DFT results

Ba2 O6 Sn1 Zr1 (Fm-3m, #225), lattice parameters set to Sr2ZrSnO6 values; PBEsol; average nearest-neighbor distance: 2.214 Å; average nearest-neighbor distance at the 12-coordinate Ba site: 2.897 Å
Se2 Sn1 Zn1 (P4/mmm, #123); LDA; volume per atom: 20.2 Å3/atom
orthorhombic tridymite (SiO2) (C2221, #20); GLLB-SC (remark: doubtful); direction-averaged hole mass mh (harmonic mean): 2.864 m_0
Bi2CoAlO6 (P4/mmm); PBE (remark: doubtful); DOS within ~0.2 eV of EF: 0.170 states/eV per atom; near-EF spin polarization: -5.89 %; largest local spin magnetic moment μ_spin: 0.122 Bohr magnetons
InGaS2, sheet, +0.5% biaxial strain in its plane; r²SCAN; electron effective mass: 0.23 m_0
La1 O12 Sb5 (R-3m, #166), +2.4% (0001) biaxial strain, out-of-plane dimension fixed; CHGNet 0.3.0+D3(BJ) (machine-learned potential); strain-induced change in total energy: 9.888 meV atom⁻¹; avg. in-plane stress (+ = tension): 4.254 GPa
Mo3 Re1 S4 Se4 (P3m1, #156), +2% (0001) biaxial strain, out-of-plane dimension fixed; GFN1-xTB (tight binding) (remark: doubtful: it relaxed to a cell whose proportions differ from the given one's by over 8%); DOS within ~0.4 eV of EF: 0.266 states/eV per atom; strain-induced change in total energy: 7.341 meV atom⁻¹; avg. in-plane stress (+ = tension): 3.184 GPa
Ni1 Ti1 Zn2 (Fm-3m, #225); MACE-MPA-0 (machine-learned potential); Hill shear modulus: 42.36 GPa; VRH Young's modulus: 114.0 GPa; second-order elastic constant C11: 135.6 GPa; second-order elastic constant C12: 117.2 GPa; second-order elastic constant C44: 101.2 GPa; νH: 0.346
Ge5 N8 Si1 (F-43m, #216); r²SCAN; electron effective mass: 0.36 m_0
Pb1 S2 Zn1 (R-3m, #166), -4.5% (0001) biaxial strain; rev-vdW-DF2; εzz (z normal to the (0001) plane): 4.734 %
Cr1 Mo1 N2 (R-3m, #166); AM05 (remark: not the ground state); DOS within ~0.2 eV of EF: 0.665 states/eV per atom; mean Fermi speed: 3.495 10⁵ m/s; near-EF spin polarization: 41.27 %; largest local spin magnetic moment μ_spin: 2.595 Bohr magnetons
Cu1 In1 (P4/mmm, #123); PET-OMAD-S (machine-learned potential); second-order elastic constant C11: 97.23 GPa; second-order elastic constant C12: 81.60 GPa; second-order elastic constant C13: 71.43 GPa; second-order elastic constant C33: 105.6 GPa; second-order elastic constant C44: -5.28 GPa
Li2 Nb1 O6 Ta1 (R3, #146); PET-OMat-S (machine-learned potential); volume per atom: 11.6 Å3/atom
CdSnO3 (Pnma); PBE+D3; theoretical Eg: 0.95 eV; vs lab value: band gap 3.0 eV (powder)
Ga2 In2 Se3 Te1 (P3m1, #156); SevenNet-l3i5+D3(BJ) (machine-learned potential); volume per atom: 28.5 Å3/atom
MgCd3Te4 (Cm), Cm order with 46% unlike pairs; PBEsol; total-energy difference E − E(ordered Pm): 0.112 meV atom⁻¹
rhombohedral AgBiSe2, uniaxial strain ε = +1.5% along [0001]; MACE-MPA-0 (machine-learned potential); volume per atom: 25.5 Å3/atom; vs lab value: unstrained AgBiSe2 (R-3m): volume 24.77 Å³/atom (diffraction)
Mo2 Se3 Te5 W2 (P3m1, #156), -1.6% (0001) biaxial strain; rev-vdW-DF2; volume per atom: 22.9 Å3/atom
WAs2O7 (P21/c), +0.8% biaxial strain in the (010) plane; LDA; maximum distance from As to its first-shell neighbors: 2.335 Å; εzz (z normal to the (010) plane): -1.028 %
Pt1 S4 Sn1, freestanding sheet, uniaxially strained by +1% along a shortest lattice vector; GLLB-SC; direction-averaged hole mass mh (harmonic mean): 0.540 m_0
Al4 S1 Se1 Te2 (P3m1, #156), -1.5% (0001) biaxial strain; CHGNet 0.3.0+D3(BJ) (machine-learned potential); strain-induced change in total energy: 2.021 meV atom⁻¹; avg. in-plane stress (+ = tension): -0.914 GPa
Sc2 Se1 Te1 (R-3m, #166); PBEsol; DOS within ~0.2 eV of EF: 0.558 states/eV per atom
rhombohedral BiFeO3, +2.25% (0001) biaxial strain; PBEsol (remark: doubtful); electron effective mass: 4.08 m_0
wurtzite AlN; PBEsol; electron effective mass: 0.30 m_0
Gd1 O3 Sc1 (Pnma, #62), +1% (001) biaxial strain; rigid-ion Morse (force field); volume per atom: 12.8 Å3/atom; vs lab value: unstrained Gd1 O3 Sc1 (Pnma): volume 12.47 Å³/atom (diffraction)
Al1 In2 O6 Sc1 (Cm, #8); LDA; electron effective mass: 0.32 m_0
brookite TiO2 (Pbca, #61), -3% (001) biaxial strain; GFN1-xTB (tight binding); strain-induced change in total energy: 15.49 meV atom⁻¹; avg. in-plane stress (+ = tension): -8.892 GPa
C1 Ge1 Si2 (R3m, #160), uniaxial strain ε = -1.5% along [0001]; GFN1-xTB (tight binding); volume per atom: 16.5 Å3/atom
gamma-TiCu, +1.5% (110) biaxial strain; PBEsol; εzz (z normal to the (110) plane): -1.116 %
Hf2 O6 Zr1 (Immm, #71); LDA (remark: doubtful: it includes the strain energy of another functional's geometry); formation energy: -3.90 eV per atom
zinc-blende CdTe, +1% (110) biaxial strain; PBEsol; strain-induced change in total energy: 1.219 meV atom⁻¹; avg. in-plane stress (+ = tension): 0.660 GPa
Mo1 Se4 W1, freestanding sheet, biaxial strain ε∥ = +0.8%; optB86b-vdW; direction-averaged hole mass mh (harmonic mean): 0.540 m_0